Calculated properties

## tetragonal FePt2Co (space group P4/mmm)
GGA-PBEsol results
density of states N(E) averaged over approximately E_F ± 0.2 eV: 0.774 states/eV per atom
mean Fermi velocity ⟨v_F⟩: 3.846 10⁵ m/s
DOS spin polarization near E_F: -43.08 %
maximum local spin moment: 2.974 μ_B

## rhombohedral TiSn3S8 (space group R-3m)
GGA-PBEsol results
effective mass of electrons: 0.57 mₑ

## monoclinic InGaAs2 (space group Cm)
MACE-MPA-0 (machine-learned potential) results
volume per atom: 26.8 Å³/atom

## tetragonal Ba2TiZrO6 (space group P4/mmm), +1% strain applied along the [100] axis
PBEsol+U results
effective mass of electrons: 0.63 mₑ

## trigonal WMo3S3Se5 (space group P3m1), ε_biax = +3% in the (0001) plane
PBE+D3(BJ) results
strain along the (0001) plane normal: -1.089 %

## HfZr2TiO8 (space group C222)
GGA-PBEsol results
effective mass of electrons: 0.83 mₑ

## WMoO6 (space group P4cc)
GGA-PBEsol results
remark: doubtful
directionally averaged hole effective mass (harmonic mean): 1.815 mₑ

## SnGeSi4 (space group Imm2), -2.25% biaxial strain in the (001) plane
HSE06@PBE results
remark: doubtful: the step to a band edge, which was taken from another method's bands, may not hold here
computed bandgap energy: 0.71 eV

## rhombohedral Ti2Si3C3Sn2 (space group R3m)
DFT-LDA results
ρ: 5.039 g cm⁻³
mean nearest-neighbour (NN) spacing: 2.121 Å
lattice constant a: 3.129 Å
unit-cell parameter c: 52.86 Å
average first-shell bond length around the Ti site: 2.601 Å

## hexagonal MoVTe4 (space group P-6m2), ε_biax = +1.5% in the (0001) plane
GGA-PBE results
computed bandgap energy: 0.00 eV

## Ge2SeTe (space group Pmn21)
rev-vdW-DF2 results
remark: doubtful: the gap is so narrow that the bands may be inverted
directionally averaged hole effective mass (harmonic mean): 0.173 mₑ

## Al2CoNi (space group P4/mmm)
rSCAN results
volume per atom: 11.5 Å³/atom

## VNb2GeSi5 (space group I4mm)
DFT-LDA results
volume per atom: 14.0 Å³/atom

## L10 CoPt (space group P4/mmm), at 6 GPa
GGA-PBEsol results
density of states N(E) averaged over approximately E_F ± 0.2 eV: 1.080 states/eV per atom
mean Fermi velocity ⟨v_F⟩: 3.973 10⁵ m/s
DOS spin polarization near E_F: -59.36 %
maximum local spin moment: 1.787 μ_B
Drude plasma energy ħω_p averaged over directions: 7.196 eV
basal-plane Drude plasma energy ħω_p: 7.415 eV
observed: CoPt (P4/mmm): ordered moment 1.7 μB (for Co, on a powder)

## Cs2LiFeF6 (space group P-3m1), on the lattice of Rb2LiFeF6
AM05 results
maximum local spin moment: 4.103 μ_B

## orthorhombic ZrTi3O8 (space group Cmmm)
GGA-PBE results
formation energy per atom: -3.09 eV per atom

## fcc platinum
SevenNet-l3i5 (machine-learned potential) results
isotropic aggregate V_P: 3.963 km/s
S-wave velocity of the polycrystalline material: 1.660 km/s
Debye temperature derived from elastic moduli: 223.1 K
observed: longitudinal speed of sound 3.96 km/s (298 K), transverse speed of sound 1730 m/s, or 1.73 km/s (293 K), Debye temperature 229 K

## cubic Mo4AlSe8 (space group F-43m)
GGA-PBEsol results
maximum local spin moment: 0.167 μ_B

## hexagonal Co6ZrSiGe5 (space group P6mm), +3% (0001) biaxial strain, out-of-plane dimension fixed
GGA-PBEsol results
mean nearest-neighbour (NN) spacing: 2.435 Å
minimum first-shell distance around Ge: 2.414 Å
longest Ge–neighbour distance in the first coordination sphere: 2.662 Å

## TiWCN (space group R3m)
TPSS results
remark: doubtful: it includes the strain energy of another functional's geometry
formation energy per atom: -0.73 eV per atom

## tetragonal Na4SnS4 (sodium tetrathiostannate) (space group P-421c)
PBEsol+D3(BJ) results
effective mass of electrons: 0.31 mₑ

## hexagonal SnGe (space group P63mc)
PET-OMAD-S (machine-learned potential) results
volume per atom: 28.5 Å³/atom

## ZrPtSe2Te2, ultrathin sheet, under an in-plane biaxial strain of +3%
GGA-PBEsol results
computed smallest direct gap: 0.738 eV

## sphalerite (zinc sulphide), ε_biax = +1% in the (111) plane
GGA-PBE results
low-frequency dielectric constant: 9.6
observed: unstrained ZnS (β, F-43m): static permittivity 8.6 (300 K)